First-principles data

We ran DFT (PBEsol) on Zr2ScB6 in R-3m and found that its volume is 10.0 Å³/atom. We ran r2SCAN meta-GGA on TaWTi2 in F-43m and found that its density of states within about 0.2 eV of the Fermi level is 1.030 states/eV per atom, its mean Fermi velocity is 4.435 10⁵ m/s, its spin polarisation near the Fermi level is 23.68 % and its largest spin moment on one atom is 0.975 μB. We ran DFT (PBEsol) on marcasite-type FeSe2 in Pnnm, orthorhombic (+2% uniaxial strain parallel to [001]) and found that its lowest optical phonon at the zone centre (negative if imaginary) is 150.3 cm⁻¹, its mean lattice thermal conductivity at 300 K is 28.14 W/(m K) and its mean lattice thermal conductivity at 300 K with a single isotope of each element is 33.30 W/(m K). Experimentally, unstrained FeSe2 (Pnnm) has a thermal conductivity of 7.96 W/(m K) (polycrystal, 99.7% dense, 300 K, less the electrons' part, laser flash). We ran DFT (PBEsol) on CaMg2Sb2 in P-3m1, trigonal (at 2 GPa) and found that its change in volume is -4.226 %. When rock-salt NbC in Fm-3m, cubic is calculated with PBEsol+SOC, the density of states within about 0.2 eV of the Fermi level is 0.355 states/eV per atom and the mean Fermi velocity is 8.198 10⁵ m/s. When wurtzite BP is calculated with TPSS (remark: doubtful: it includes the strain energy of another functional's geometry), the energy relative to the zinc blende structure is 10.55 meV/atom. When LiF ((111) in-plane biaxial strain of +1%, no out-of-plane cell relaxation) is calculated with PBE0@PBE, the computed band gap is 12.06 eV. Experimentally, unstrained LiF (Fm-3m) has a band gap of 13.7 eV (single crystal, optical absorption). We ran HSE06@PBE on GaAlN2 in R3m, rhombohedral (+0.5% uniaxial strain parallel to [1-100]) and found that its computed band gap is 3.97 eV. We ran PET-MAD-S 1.6+D3(BJ) (machine-learned potential) on Cs2SiF6 in Fm-3m and found that its volume is 19.1 Å³/atom. As measured, it has a volume of 19.52 Å³/atom (diffraction). We ran r2SCAN meta-GGA on D022 VAl3 (at 6 GPa) and found that its volume is 13.8 Å³/atom. We ran HSE06@PBE on O3-NaRhO2 ((0001) biaxial strain, ε = -1.5%) and found that its computed smallest direct gap is 3.286 eV. Experiment gives unstrained NaRhO2 (R-3m) a band gap of 1.8 eV (298 K, UV-vis diffuse reflectance). When antifluorite Li2Se is calculated with DFT (PBE), the volume is 18.1 Å³/atom. In the lab, it shows a volume of 18.05 Å³/atom (diffraction). When ZnHgSeTe in R3m, rhombohedral is calculated with DFT (PBE), the energy of formation is -0.32 eV/atom. When HgZn2SSe2 in I-4m2 is calculated with DFT (PBEsol), the lowest optical phonon at the zone centre (negative if imaginary) is 29.95 cm⁻¹, the mean lattice thermal conductivity at 300 K is 1.676 W/(m K), the lattice thermal conductivity across the c axis at 300 K is 2.117 W/(m K) and the mean lattice thermal conductivity at 300 K with a single isotope of each element is 1.701 W/(m K). When rock-salt CaS in Fm-3m, cubic (at 4 GPa) is calculated with DFT (PBE), the hole mass (harmonic mean over directions) is 0.484 m_e, the shear modulus (Hill average) is 45.01 GPa, the Young's modulus (Hill average) is 112.0 GPa, the elastic constant C11 is 163.2 GPa and the elastic constant C12 is 28.08 GPa. We ran DFT (PBEsol) on CaMg2SbAs in P3m1, trigonal (3/3 SL) and found that its energy of formation is -0.81 eV/atom.